DFT results

| compound | symmetry | case | theory | remark | result | experiment |
|---|---|---|---|---|---|---|
| triclinic B3Ba2O9ScZn | P-1, #2 | at 600 K | r²SCAN | - | frequency at which the normalised accumulated lattice thermal conductivity reaches 50% 45 cm-1; frequency at which the normalised accumulated lattice thermal conductivity reaches 90% 167 cm-1 | - |
| Ca3Cr3N5 | P-1 | - | r²SCAN | - | rms vibrational amplitude of calcium along a single axis at T = 0 K 0.051 Å; rms vibrational amplitude of chromium along a single axis at T = 0 K 0.040 Å; rms vibrational amplitude of nitrogen along a single axis at T = 0 K 0.061 Å | - |
| ordered inverse spinel O4TiZn2 | - | mobile electrons | HSE06+SOC | - | largest ratio of power factor to scattering time at room temperature 4.9 ×10¹⁰ W/(m K² s); largest ratio of power factor to scattering time at 600 K 11 ×10¹⁰ W/(m K² s); largest ratio of power factor to scattering time at 900 K 16 ×10¹⁰ W/(m K² s) | - |
| bulk Janus 3R-MoSSe | - | - | r²SCAN | - | average electronic permittivity εel 12.60; mean static relative permittivity εs 12.9; average polar phonon energy 35 meV; average phonon energy ⟨ħω⟩ 31 meV | - |
| spinel MgSe4Y2 | - | - | r2SCAN+rVV10 | - | mean phonon frequency ⟨ω⟩ for Y atoms 144 cm-1; mean phonon frequency ⟨ω⟩ for Mg atoms 226 cm-1; mean phonon frequency ⟨ω⟩ for Se atoms 136 cm-1 | - |
| rock-salt LaSe | Fm-3m | - | r²SCAN | - | (1/ρ)(dρ/dT) at room temperature 0.35 % per K; specific electrical resistance at 77 K 4.7 micro-ohm cm; 8 nm wire resistivity at room temperature along the best of three axes 36 micro-ohm cm; current-weighted electron mean free path at room temperature 5.5 nm; Drude momentum relaxation time at room temperature 7.1 fs; κe (Wiedemann–Franz, 300 K) 32 W m-1 K-1 | - |
| BaSn3 | P63/mmc | - | r²SCAN | - | unscreened plasma energy ħω_pl 5.2 eV; Fermi-surface rms of the electron group velocity 0.94 ×10⁶ m/s; electron–phonon coupling-weighted log-average phonon energy ħω_log 7.1 meV; α²F(ω)/ω-weighted RMS phonon energy 8.7 meV; λ⟨ω²⟩ 58 meV²; phonon energy at which the cumulative electron-phonon coupling λ(ω) reaches half its total 7.7 meV | - |
| byströmite (MgO6Sb2) | - | at 600 K | r²SCAN | - | frequency at 50% cumulative lattice thermal conductivity for 100 nm grains 113 cm-1; frequency at 90% cumulative lattice thermal conductivity for 100 nm grains 294 cm-1 | - |
| tetragonal O6Sc2Sr3 | I4/mmm, #139 | - | r²SCAN | - | electronic dielectric constant 3.74; ε_ionic 21.1; refractive index (RI) 1.93; linear birefringence 0.009; reflectance R (hν < Eg) 0.101; αe 18.8 Å³ per formula unit | - |
| monoclinic CuMnO7P2 | C2, #5 | - | r2SCAN+U | has imaginary modes | min. phonon freq. (imag. as negative) -52 cm-1; maximum phonon wavenumber 1194 cm-1; maximum ωLO(Γ) 1194 cm-1 | - |
| triclinic Ag3Cu3P2S8 | P1, #1 | - | r²SCAN | - | NLO coefficient d_powder 15.6 pm/V; largest nonlinear optical coefficient d with fundamental and second harmonic polarised in the same direction 25.9 pm/V; Miller's delta 0.057 pm/V | - |
| tetragonal AuNa3O2 | P42/mnm, #136 | - | r²SCAN | - | mean atomic volume 17.7 A^3/atom | volume = 17.97 Å³/atom (diffraction) |
| Y2P4O13 | C2221 | electrons | r2SCAN+SOC | - | S (900 K, doping 1e+18 cm⁻³) -563 uV/K; S (900 K, doping 1e+19 cm⁻³) -366 uV/K; S (900 K, doping 1e+20 cm⁻³) -178 uV/K; S (900 K, doping 1e+21 cm⁻³) -40 uV/K | - |
| chalcopyrite As2MgSn | - | - | r2SCAN+rVV10 and r2SCAN | signs depend on the cell's orientation | piezoelectric modulus e14 0.09 C/m2; piezoelectric modulus e36 0.05 C/m2 | - |
| layered perovskite Ag2La2O10Ti3 | - | p-type carriers | HSE06+SOC | - | S (900 K, doping 1e+18 cm⁻³) 892 uV/K; S (900 K, doping 1e+19 cm⁻³) 693 uV/K; S (900 K, doping 1e+20 cm⁻³) 495 uV/K; S (900 K, doping 1e+21 cm⁻³) 294 uV/K | - |
| SrCa5O6 | C2/m | at 600 K | r²SCAN | - | median mean free path Λ of thermal energy carriers 21 nm; median heat-carrier speed 4.1 km/s; median heat-carrier lifetime 4.4 ps | - |
| orthorhombic ErMnO3 | Pnma, #62 | at 300 K | r2SCAN+U | - | frequency at 50% cumulative lattice thermal conductivity for 100 nm grains 80 cm-1; frequency at 90% cumulative lattice thermal conductivity for 100 nm grains 415 cm-1 | - |
| monoclinic BaGa2Ge2O8 | P21/c, #14 | - | r²SCAN | - | rms vibrational amplitude of barium along a single axis at T = 298 K 0.098 Å; rms vibrational amplitude of gallium along a single axis at T = 298 K 0.085 Å; rms vibrational amplitude of germanium along a single axis at T = 298 K 0.082 Å; rms vibrational amplitude of oxygen along a single axis at T = 298 K 0.113 Å | - |
| monoclinic Ag2F8Zn3 | C2/m, #12 | - | r²SCAN | - | nearest-neighbour Zn–F distance 2.00 Å; nearest-neighbour Ag–F distance 2.35 Å | - |
| C40 Si2Ta | P6422, #181 | - | r²SCAN | - | transition temperature Tc calculated with μ* set to 0.10 0.72 K; transition temperature Tc calculated with μ* set to 0.16 0.00 K | - |
| double perovskite Ca2CoO6Te | - | - | r2SCAN+U | - | phonon free energy at 50 K 64 meV per atom; phonon free energy at 100 K 63 meV per atom; phonon free energy at 200 K 55 meV per atom; phonon free energy at 298 K 39 meV per atom; phonon free energy at 600 K -47 meV per atom; phonon free energy at 1000 K -217 meV per atom | - |
| trigonal BaLa2Te3 | P-3m1, #164 | - | r²SCAN | - | plasma energy ħω_p along a 3.0 eV; c-axis plasma frequency 1.9 eV | - |
| chalcopyrite BeGeP2 | - | - | r²SCAN | - | hole Fröhlich parameter αh 0.129; E_bind of the hole polaron 6.4 meV; polaron-renormalized hole effective mass 0.38 m_0; mean polar LO phonon energy 49 meV | - |
| cubic Mg4N12P6Se | I-43m, #217 | - | r²SCAN | signs depend on the cell's orientation | d14 (SHG) 2.66 pm/V | - |
| Rb2NaNiF6 | I4/mmm | - | r2SCAN+U | - | percent change in lattice parameter a per 1% change in volume 0.31; Δc/c0 in percent at a ΔV/V0 of 1% 0.37 | - |
| Zr2RuPtSb2 | I-42d | at 300 K | r²SCAN | - | a-axis κph within one 100 nm crystallite 6.7 W m-1 K-1; κL ∥ b (within one 100 nm grain) 6.7 W m-1 K-1; intragranular κ_lat along the c axis (grain size 100 nm) 5.8 W m-1 K-1 | - |
| monoclinic GdHO5S | P21/c, #14 | - | r²SCAN | - | mean phonon frequency ⟨ω⟩ for Gd atoms 127 cm-1; mean phonon frequency ⟨ω⟩ for H atoms 1688 cm-1; mean phonon frequency ⟨ω⟩ for S atoms 698 cm-1; mean phonon frequency ⟨ω⟩ for O atoms 494 cm-1 | - |
| 4H-CSi | - | - | r²SCAN | - | gravimetric heat capacity at constant volume (298 K) 0.660 J/(g K) | - |
| GaAl(BO3)2 | R-3 | - | r²SCAN | - | rms vibrational amplitude of gallium along a single axis at T = 298 K 0.056 Å; rms vibrational amplitude of aluminum along a single axis at T = 298 K 0.056 Å; rms vibrational amplitude of boron along a single axis at T = 298 K 0.059 Å; rms vibrational amplitude of oxygen along a single axis at T = 298 K 0.061 Å | - |
| monoclinic BaFSe | C2/m, #12 | at 300 K | r2SCAN+rVV10 | - | median mean free path Λ of thermal energy carriers 14 nm; median heat-carrier speed 1.9 km/s; median heat-carrier lifetime 7.3 ps | - |
| cubic ErPdSb | F-43m, #216 | p-type carriers | HSE06 | - | largest ratio of power factor to scattering time at room temperature 7.9 ×10¹⁰ W/(m K² s); largest ratio of power factor to scattering time at 600 K 21 ×10¹⁰ W/(m K² s); largest ratio of power factor to scattering time at 900 K 36 ×10¹⁰ W/(m K² s) | - |
| C10H10LiNO3 | C2 | - | r2SCAN+rVV10 and r2SCAN | - | hole Fröhlich parameter αh 3.34; E_bind of the hole polaron 183 meV; mean polar LO phonon energy 53 meV | - |